First-principles data

SrAg2S2 (I4/mmm), on the lattice of BaAg2S2 by PBEsol -> mean nearest-neighbour distance 2.785 Å, mean Sr-site bond distance (CN = 8) 3.253 Å
Ga2Hg2S3Se (Cm) by r2SCAN -> N(E) within ~0.2 eV of E_F 0.371 states/eV per atom
CsCl-type GaIr by LDA -> mean atomic volume 13.5 Å³ per atom [measured: volume = 13.55 Å³/atom (diffraction)]
Br2ClInMg (P4/mmm) by r2SCAN -> ⟨ε_∞⟩ 4.124, directionally averaged long-wavelength refractive index 2.031, refractive index difference n_e − n_o 0.024
AlCu2InSe4 (I-4), under biaxial strain of +0.75% in the (001) plane by HSE06 -> a-axis lattice constant 5.777 Å, c 11.28 Å, crystallographic density D_x 5.162 g cm⁻³, mean nearest-neighbour distance 2.448 Å, min. In–1NN distance 2.601 Å, distance from In to its farthest first-shell neighbor 2.601 Å
Hg2SeTe (R3m), under biaxial strain of +4.5% in the (11-20) plane, other dimensions fixed by Stillinger-Weber (force field) -> minimum optical phonon frequency ω_min at the Γ point (imaginary modes negative) 27.89 1/cm
BiNa2Te4Y (P2/m), under biaxial strain of -2% in the (100) plane by r2SCAN -> mean atomic volume 31.7 Å³ per atom
MnO3Sr2 (Immm) by PET-OMat-S (machine-learned potential) -> mean atomic volume 15.1 Å³ per atom
Al3Ga2InN6 (Cm) by HSE06 -> theoretical VBM–CBM gap 3.75 eV
InB2AsSb2 (P3m1) by BEEF-vdW -> compression modulus 37 GPa
AsPRu4Si2Sr2 (Amm2), ε_[010] = -3%, uniaxial by MACE-MPA-0 (machine-learned potential) -> mean atomic volume 18.4 Å³ per atom
AgCNS (Pnnm) by HSE06 -> theoretical VBM–CBM gap 3.42 eV [measured: AgCNS (C2/c): band gap = 3.4 eV (powder, nanostructure, diffuse reflectance)]
STeY2 (R-3m) by SevenNet-l3i5 (machine-learned potential) -> C44 42.13 GPa, Poisson's ratio ν_H in the Hill approximation 0.313, longitudinal wave speed c_L in a polycrystal 4.466 km/s, v_t (polycrystal) 2.331 km/s, Debye characteristic temperature from elastic data 264.1 K
Hg5SSe4 (I-4), lattice parameters set to Cd5SSe4 values by HISS -> theoretical smallest direct gap 0.269 eV
NiPtTiZn (I-4m2) by MACE-MPA-0 (machine-learned potential) -> compression modulus 179 GPa
CaLaAgCu (F-43m) by PBEsol -> mean atomic volume 23.8 Å³ per atom
GdSiO (C2/m), +2% uniaxial strain along [11-20] by HSE06 -> mean atomic volume 18.0 Å³ per atom
NTa2Ti (P4/nmm) by PET-OMAD-S (machine-learned potential) -> compression modulus 198 GPa
Bi3In4P (P-43m) by r2SCAN -> v_t (polycrystal) 1.663 km/s, Debye characteristic temperature from elastic data 169.2 K
Al2MgO4 spinel (Fd-3m) by PBEsol -> formation energy from the elements -3.04 eV/atom [measured: formation enthalpy = -2288 kJ/mol (spinel, 298 K)]
B2C8HgP8 (P-3m1) by HSE06+D3(BJ) -> formation energy from the elements 1.26 eV/atom
N4Nb3Zr (I4/mmm) by HSE06 (remark: doubtful: it includes the strain energy of another functional's geometry) -> formation energy from the elements -1.23 eV/atom
PtS2Se2Zr (P3m1), lattice parameters set to TiPtS2Se2 values by MS2 -> theoretical smallest direct gap 1.061 eV
Sr2MgAu (Amm2) by MS-B86bl -> N(E) within ~0.2 eV of E_F 0.695 states/eV per atom, mean carrier speed at the Fermi energy 4.209 10⁵ m/s